formula & symmetry & observed & theory & atomic volume [Å³ per atom] \\
\hline
tetragonal ZrGeO$_{4}$ & I4$_{1}$/amd & ZrGeO4 (I41/a): volume 10.41 Å³/atom (diffraction) & r2SCAN+rVV10 & 11.7 \\
tetragonal potassium sodium scandium fluoride (K$_{2}$NaScF$_{6}$) & I4/m & K2NaScF6 (Fm-3m): volume 15.20 Å³/atom (diffraction) & hybrid DFT (HSE06) & 15.4 \\